Computed values

GeSi3O8 in P-4
functional: PW91
calculated band gap: 5.58 eV

stishovite (SiO2) in P42/mnm, +2.4% uniaxial strain along [110]
functional: non-SCC DFTB (tight binding)
energy relative to the unstrained cell: 7.910 meV/atom
uniaxial stress, positive in tension: 13.68 GPa

cubic Na$_3$In in Fm-3m
functional: DFT-PBEsol
lowest optical phonon at the zone centre (negative if imaginary): 85.88 cm⁻¹

PbFCl in P63/mmc, +1% uniaxial strain along [0001]
functional: SCAN
hole mass (harmonic mean over directions): 0.890 m_e
energy relative to the unstrained cell: 0.044 meV/atom
uniaxial stress, positive in tension: 0.355 GPa

monoclinic HfSnS$_4$ in C2/m
functional: DFT (LDA)
volume: 21.1 Å³/atom

γ-TiFeH$_2$ in Cmmm
functional: CHGNet 0.3.0 (machine-learned potential)
volume: 7.4 Å³/atom
observed: TiFeH2 (P2/m): volume 7.78 Å³/atom (diffraction)

tetragonal Ca$_2$ScVO$_6$ in I4/m, (001) in-plane biaxial strain of +2%, no out-of-plane cell relaxation
functional: DFT (LDA)
energy relative to the unstrained cell: 10.13 meV/atom
mean in-plane stress, positive in tension: 7.100 GPa

CdHgSTe in R3m
functional: Stillinger-Weber (force field)
remark: without LO-TO splitting
highest zone-center phonon: 328 cm-1

TiAl3 in Pmm2
functional: DFT-PBEsol
volume: 15.9 Å³/atom

tetragonal SnCd$_3$Se$_2$Te$_2$ in P4mm, [110] axis strained uniaxially by -0.8%
functional: rev-vdW-DF2
density of states within about 0.2 eV of the Fermi level: 0.270 states/eV per atom
energy relative to the unstrained cell: 0.539 meV/atom
uniaxial stress, positive in tension: -0.713 GPa

tetragonal MgMnSe$_2$ in P-4m2
functional: DFT-r2SCAN
largest spin moment on one atom: 4.277 μB

tetragonal ordered Ta$_{0.5}$Nb$_{0.5}$Ru$_3$ in P4/mmm, under biaxial strain of +1.5% in the (100) plane
functional: WC
density of states within about 0.2 eV of the Fermi level: 1.163 states/eV per atom

Cs2MnP2O7 in Cc
functional: PBE+U
volume: 20.4 Å³/atom

tetragonal Sc$_2$O$_2$Te in I4/mmm
functional: DFT-PBE
remark: doubtful: the gap is so narrow that the bands may be crossed or inverted
calculated band gap: 0.11 eV

eskolaite (chromium sesquioxide)
functional: DFT (LDA)
largest spin moment on one atom: 2.189 μB
observed: ordered moment 2.8 μB (corundum, for Cr, neutron diffraction)

rhombohedral yttrium monoaluminate in R-3c, under biaxial strain of +1.5% in the (0001) plane
functional: DFT-PBE
lowest optical phonon at the zone centre (negative if imaginary): 52.58 cm⁻¹
mean electronic relative permittivity: 4.252
long-wavelength refractive index (mean over directions): 2.062
birefringence (extraordinary less ordinary index): -0.056
observed: unstrained YAlO3 (Pnma): refractive index 1.95 (298 K, Ce-activated), size of the birefringence 0.017 (single crystal, at 589 nm); unstrained YAlO3 (orthorhombic distorted perovskite (Pbnm), Pnma): electronic permittivity 3.625 (single crystal, along b, 300 K, spectroscopic ellipsometry)